Calculated properties

| compound | symmetry | system | lab value | method | result |
|---|---|---|---|---|---|
| Hf3Ge2B4 | Cmmm | no spin | - | DFT-PBE | density 9.82 g/cm³; cohesive energy 6.36 eV/atom; states at Fermi level 0.23 per eV per atom |
| triclinic Zr2WO7 | P-1, triclinic | - | - | DFT-PBE | volume 12.9 Å³ per atom |
| orthorhombic KGe3As3 | Pnma, orthorhombic | - | - | r2SCAN+rVV10 | net magnetic moment 0.00 μB per atom |
| tetragonal CsAl(CN2)2 | I4/mcm, tetragonal | - | - | DFT-HSE06 | calculated least direct gap 4.88 eV |
| triclinic Mn6O7 | P-1, triclinic | - | - | DFT-r2SCAN | net magnetic moment 0.00 μB per atom |
| V3NF5 | Pmn21 | - | - | DFT-r2SCAN | volume 11.7 Å³ per atom |
| Fe2TiO5 | C2/c | - | volume 10.43 Å³/atom (diffraction) | PBE+U | volume 10.8 Å³ per atom |
| triclinic LiSi2BO6 | P1, triclinic | - | - | DFT-HSE06 | calculated least direct gap 7.66 eV |
| orthorhombic LaCuSeS | Pnma, orthorhombic | - | - | DFT-PBE | net magnetic moment 0.00 μB per atom |
| orthorhombic TiV2O4 | Cmmm, orthorhombic | - | - | DFT-r2SCAN | net magnetic moment 0.00 μB per atom |
| monoclinic LiAlSCl2 | Cc, monoclinic | - | - | DFT-r2SCAN | calculated least direct gap 5.18 eV |
| Li4CaO3 | R-3m | - | - | DFT-r2SCAN | formation energy -2.27 eV per atom |